Simulation summary

LAK predicts that NbHfSTe3 [P3m1] (remark: doubtful: it includes the strain energy of another functional's geometry) has a heat of formation of -0.79 eV per atom.

PET-OMat-S (machine-learned potential) gives akimotoite (magnesium metasilicate) [R-3, No. 148] (-3% biaxial strain parallel to (0001), zero out-of-plane strain) an energy relative to the unstrained structure of 29.98 meV atom⁻¹ and a mean in-plane normal stress in the tension-positive convention of -18.78 GPa.

PBE+D3(BJ) gives GeN4Si2 [P2_1/m, No. 11] (+4.5% shear, axes [010] and [100]) (remark: doubtful) an electron effective mass m* of 0.51 m_e.

DFT (PBEsol) gives Li2NbO6Ta [C2/m, No. 12] (uniaxial strain ∥ [100]: +2.4%) (remark: doubtful) a mh* (harmonic average over directions) of 1.557 m_e.

vdW-DF-cx gives BClHfN2 [I-4m2, No. 119] an atomic volume of 13.4 Å^3/atom.

DFT (PBEsol) gives Au2Zr [I4/mmm, No. 139] (with the lattice vectors of TiAu2) a basal-plane resistivity scaling figure of merit (ρ0λ) of 27.84 10⁻¹⁶ Ω m² and a ρλ figure of merit for c-axis transport of 44.19 10⁻¹⁶ Ω m².

PW91 predicts that Ga3O6Sc [R3, No. 146] has a mh* (harmonic average over directions) of 1.989 m_e.

HSE06@PBE gives In2GaAlO6 [Cm] a calculated VBM–CBM gap of 3.38 eV.

DFT (LDA) predicts that CaO6Sn2Sr [Imm2, No. 44] has an atomic volume of 12.5 Å^3/atom.

DFT (r2SCAN) gives an ultrathin sheet of MoS2Se2W (both in-plane lattice constants changed by +2.25%) (remark: without LO-TO splitting) a top zone-centre optical mode of 401 cm-1.

PET-OMAD-S (machine-learned potential) predicts that InGa3B2N6 [P3m1] has an atomic volume of 10.2 Å^3/atom.

MACE-MPA-0 (machine-learned potential) predicts that MnO4V [Cmcm, No. 63] (uniaxial strain ∥ [100]: +3%) (remark: doubtful: it relaxed to a cell whose proportions differ from the given one's by over 8%) has an atomic volume of 12.9 Å^3/atom.

hybrid DFT (HSE06) predicts that Ge2As2STe4 [R3m] (+2% biaxial strain in the (0001) plane, other dimensions held) has a calculated VBM–CBM gap of 0.61 eV.

DFT (PBEsol) gives CuGa2Zr [P4/nmm, No. 129] (with the lattice vectors of ZrCuSi2) an average nearest-neighbor distance of 2.567 Å and an average distance from the Ga site to its first coordination shell of 2.683 Å.

CHGNet 0.3.0 (machine-learned potential) predicts that alpha-MoSi2 [I4/mmm] (-1% biaxial strain in the (110) plane) has an atomic volume of 13.5 Å^3/atom. Experimentally, unstrained MoSi2 (I4/mmm) has a volume of 13.42 Å³/atom (diffraction).

DFT (PBEsol) gives hexagonal close-packed titanium (+1.8% shear, axes [0001] and [1-100]) (remark: doubtful: differences from other cells or methods may come from unequal k-meshes, smearings or other settings; without LO-TO splitting) a top zone-centre optical mode of 194 cm-1.

PBE+D3(BJ) gives GaAlAs2 [P3m1] (-0.8% biaxial strain in the (0001) plane) a calculated VBM–CBM gap of 0.85 eV.

DFT (PBEsol) predicts that zirconium monocarbide [F-43m, No. 216] (with the lattice vectors of TiC) has an average nearest-neighbor distance of 2.029 Å and a ⟨dNN⟩ (Zr site, 4-fold coordination) of 2.029 Å.

PW91 gives α-magnesium hydride a calculated minimum direct band gap of 4.571 eV.

TPSS gives V3B2 [P4/mbm] a calculated VBM–CBM gap of 0.00 eV. In experiments on it, the band gap is 0 eV (metallic, no gap).

DFT (PBE) predicts that Li3SrAlTe4 [P-43m] (+1% biaxial strain in the (001) plane) has an atomic volume of 32.1 Å^3/atom.

SevenNet-0 (machine-learned potential) gives CdLu4Ni [F-43m, No. 216] a heat of formation of -0.33 eV per atom.

HSE03 gives Ag4CO6Si [C2, No. 5] a calculated VBM–CBM gap of 1.92 eV.

DFT (r2SCAN) predicts that lanthanum yttrium oxide [C2/m, No. 12] (under biaxial strain of -1% in the (001) plane) has an atomic volume of 14.8 Å^3/atom.

DFT (PBE) predicts that BrLiNiO6 [P312, No. 149] (with the lattice vectors of LiNiO6I) has a calculated VBM–CBM gap of 0.82 eV.

DFT (PBEsol) predicts that CoFe [R-3m, No. 166] has a density of electronic states g(E) within roughly 0.4 eV on either side of the Fermi level of 1.212 states/eV per atom, a degree of spin polarisation around EF of -46.75 % and a largest single-site spin moment (m_max) of 2.507 μ_B. In experiments on CoFe (ordered CsCl type, Pm-3m), the ordered moment is 3.05 μB (for Fe, approximate).

HSE06@PBE gives an ultrathin sheet of germanium monosulfide (both in-plane lattice constants changed by +1%) a valence band maximum below the vacuum level of 5.60 eV.

DFT (PBEsol) gives NbWMo2 [Fm-3m] a C44 of 100.8 GPa, a direction-averaged ωp of 7.724 eV, a ⟨ρλ⟩ (orientational average) of 7.072 10⁻¹⁶ Ω m², a Poisson's ratio νH in the Hill approximation of 0.305, a polycrystalline longitudinal sound velocity of 5.928 km/s and an isotropic aggregate VS of 3.141 km/s.

revPBE+D3(BJ) gives Al2AsP [Pmn2_1, No. 31] (remark: doubtful) an electron effective mass m* of 0.32 m_e.

DFT (r2SCAN) predicts that gamma-FeHO2 [Cmcm, No. 63] (remark: not the ground state) has a total magnetic moment per atom of 1.25 Bohr magnetons per atom.

DFT (r2SCAN) gives Nb3P4Ta [C2, No. 5] a heat of formation of -1.08 eV per atom.

DFT (LDA) predicts that BrClTi [Fddd, No. 70] (remark: doubtful: it includes the strain energy of another functional's geometry) has a ΔE relative to the P4/nmm configuration of -1.367 meV atom⁻¹.